First-principles data

Compound & Symmetry & Case & Method & Remark & Heat of formation [eV atom⁻¹] & experiment \\
\hline
β-Si3N4 & P63/m & - & LDA & doubtful: it includes the strain energy of another functional's geometry & -1.62 & formation enthalpy = -828 kJ/mol, or -1.226 eV/atom (powder, 298.15 K, fluorine combustion calorimetry) \\
WHfS4 & Pmma, orthorhombic & - & r²SCAN & doubtful: it includes the strain energy of another functional's geometry & -1.11 & - \\
ordered Na0.25Li0.75C & Pmm2, orthorhombic & - & MACE-MPA-0+D3(BJ) (machine-learned potential) & - & 0.06 & - \\
GeSb2Se4 & R3m, rhombohedral & two-dimensional (2D) nanosheet, 1 ML & revTPSS & doubtful: it includes the strain energy of another functional's geometry & -0.25 & - \\
Sc2TaNbO8 & C2, monoclinic & - & WC & doubtful: it includes the strain energy of another functional's geometry & -3.17 & - \\
Hf3TiAuZn & Cm, monoclinic & - & PET-OMat-S (machine-learned potential) & - & -0.30 & - \\
Sr2Sb2BiP & Imma, orthorhombic & - & PBEsol & - & -0.53 & - \\
SrCaIr3O8 & R3m, rhombohedral & - & optB86b-vdW & doubtful: it includes the strain energy of another functional's geometry & -1.61 & - \\
LiAlO2 & P4_12_12, tetragonal & - & PBE & - & -2.72 & formation enthalpy = -1190 kJ/mol (298 K, Kubaschewski's thermochemical tables) \\
Zn3CdSe4 & P-43m & - & PET-OMAD-S+D3(BJ) (machine-learned potential) & - & -0.56 & - \\
Cd3ZnSe2S2 & Pmm2, orthorhombic & - & revTPSS & doubtful: it includes the strain energy of another functional's geometry & -0.57 & - \\
Sn3Ge2Si & P3m1 & - & SevenNet-l3i5 (machine-learned potential) & - & 0.09 & - \\
KLi4TaO5 & P-1 & - & MACE-MPA-0 (machine-learned potential) & - & -2.40 & - \\
Li2AlGa2As & P3m1, trigonal & - & PBE+D3(BJ) & doubtful: it includes the strain energy of another functional's geometry & -0.27 & - \\
Li6AsPO8 & Pm, monoclinic & - & LAK & doubtful: it includes the strain energy of another functional's geometry & -2.42 & - \\
ordered GeTe0.75Se0.25 & R3m, rhombohedral & - & MACE-MPA-0 (machine-learned potential) & - & -0.14 & - \\
Sn4GeCSi10 & Cm, monoclinic & - & PBEsol & - & 0.26 & - \\
Ru2CSi & P2_1, monoclinic & - & PBEsol & - & 0.09 & - \\
ordered SnS0.5Se1.5 & P2/m, monoclinic & - & LAK & doubtful: it includes the strain energy of another functional's geometry & -0.35 & - \\
Zr3TiRe8 & P3m1 & - & revTPSS & doubtful: it includes the strain energy of another functional's geometry & -0.30 & - \\
ordered Bi2Se2.5Te0.5 & C2/m, monoclinic & two-dimensional (2D) nanosheet, 1 ML & PET-OMat-S+D3(BJ) (machine-learned potential) & - & -0.28 & - \\
CoNi2Si6 & Immm, orthorhombic & - & PW91 & - & -0.40 & - \\
B2 PtAl & - & - & PBE & - & -0.91 & PtAl (P213): formation enthalpy = -47.95 kcal/mol (298 K) \\
Y2ScAlN4 & I4/mmm, tetragonal & - & PET-OMat-S+D3(BJ) (machine-learned potential) & - & -1.57 & - \\